Computed values

Experiment gives undoped MgSiN2 (wurtzite-type superstructure, orthorhombic, Pna21) a band gap of 5.6 eV (powder, X-ray absorption and emission spectroscopy). Within HSE06@PBE, Zn_Mg in orthorhombic MgSiN2 (1 out of 8) is found to have a calculated widest gap near the Fermi level of 5.166 eV and a calculated gap between filled and empty levels of 5.166 eV.
A neutral Li vacancy (site 3 of 3) in Li7Mg (space group P-6m2) (48-atom cell) was studied in DFT-PBEsol, where its density of states within about 0.4 eV of the Fermi level equals 0.457 states/eV per atom.
Within DFT-PBE, a film with its surfaces parallel to the (10-10) planes of Ti (around 13 angstroms thick, outermost titanium swapped out for aluminum) is found to have a work function of 4.6 eV.
A neutral Sb vacancy in NaBeSb (space group P63/mmc) (under -1.6% of biaxial strain in the (0001) plane, 24-atom cell) was studied in DFT (LDA) (remark: doubtful: the moment doesn't fit the electron count, so bands are partly filled on this k-mesh), where its calculated widest gap near the Fermi level equals 0.232 eV and its calculated gap between filled and empty levels equals 0.000 eV.
Ga substituting for Si in HfSiC2 (space group R3m) (1 in 7) was studied in DFT-PBEsol, where its calculated widest gap near the Fermi level equals 1.283 eV and its calculated gap between filled and empty levels equals 0.000 eV.
an ordered In0.25Ga0.75As0.75Sb0.25(010) slab (space group Cm) (4.2 Å thick) was studied in MACE-MPA-0 (machine-learned potential), where its surface energy equals 0.4 J/m².
an ordered W0.5Mo0.5Si2(010) slab (space group P21/m) (6.8 Å thick) was studied in DFT-PBE (remark: doubtful: it includes the strain energy of another functional's geometry), where its surface energy equals 2.3 J/m².
ordered Zr0.5Ti0.5W6 (space group Cmmm) was studied in DFT (LDA), where its calculated band gap equals 0.0 eV.
Within hybrid DFT (HSE06), a freestanding sheet of ordered SnS0.5Te0.25Se0.25 (remark: doubtful) is found to have an electron affinity of 3.3 eV.
Within DFT-PBEsol, a rhombohedral Sb(0001) slab (14.7 Å thick) is found to have a surface energy of 0.3 J/m².
Within DFT-PBE, an ordered Hf0.5Ti0.5O2(100) slab (space group Pmma) (3.9 Å thick) (remark: doubtful: it includes the strain energy of another functional's geometry) is found to have a surface energy of 0.7 J/m².
Within DFT (r2SCAN), an ordered Ga0.5Al0.5P0.75As0.25(010) slab (space group Cm) (7.9 Å thick) is found to have an ionization potential of 5.7 eV.
Within rev-vdW-DF2, the (110) surface of RuGe (space group Pm-3m) (8.5 Å film) (remark: doubtful: it includes the strain energy of another functional's geometry) is found to have a surface energy of 1.4 J/m².
Within DFT-PBEsol, HfTiB4 (space group P6/mmm) is found to have a density of states within about 0.4 eV of the Fermi level of 0.126 states/eV per atom.
Mg4AlSb (space group R-3m) was studied in DFT-PBEsol (remark: doubtful), where its density of states within about 0.4 eV of the Fermi level equals 0.223 states/eV per atom.
As measured, Bi2O2Se (I4/mmm) has a volume of 18.49 Å³/atom (diffraction). Within DFT-PBE, Bi2O2Se (space group I4/mmm) is found to have a volume of 20 Å³ per atom.
O_i⁰ in 6H-LiBa3Ru2O9 (30-site supercell, all Δμ = 0 relative to the elemental phases) was studied in MACE-MPA-0 (machine-learned potential) (remark: not the ground state), where its formation energy equals 0.8 eV.
Zr_Th in ThOs2B2 (space group Fddd) (1 out of 6) was studied in MACE-MPA-0 (machine-learned potential), where its substitution energy equals 1.3 eV.
Within DFT (LDA), the (001) surface of CoNi2Si6 (space group Immm) (22.6 Å film) is found to have a density of states within about 0.2 eV of the Fermi level of 0.168 states/eV per atom.
Within DFT-PBE, a Li2Zn(11-20) slab (space group R3m) (8.5 Å thick) is found to have a work function of 2.6 eV.
V_In⁰ in ordered In0.5Al0.5N (space group I-42d) (32-site supercell, all Δμ = 0 relative to the elemental phases) was studied in DFT-PBEsol (remark: doubtful: the cell, or its vacuum, may be too small for this result), where its formation energy equals 5.7 eV.
Within DFT (r2SCAN), the (110) surface of CsCl-type LiHg (space group Pm-3m) (11.5 Å film) is found to have a mean distance to the nearest neighbour of 2.834 Å, a distance between the film's outermost nuclei of 9.582 Å and a shortest distance between two atoms of 2.789 Å.
cubic CaZrO3 (space group Pm-3m) was studied in DFT-PBEsol, where its calculated widest gap near the Fermi level equals 3.261 eV and its calculated gap between filled and empty levels equals 3.261 eV.
ordered Cs0.5K0.5Pt2Se3 (space group R3m) was studied in DFT (LDA) (remark: doubtful: it includes the strain energy of another functional's geometry), where its energy of mixing from CsPt2Se3 and KPt2Se3 in the R-3m structure equals 7.356 meV/atom.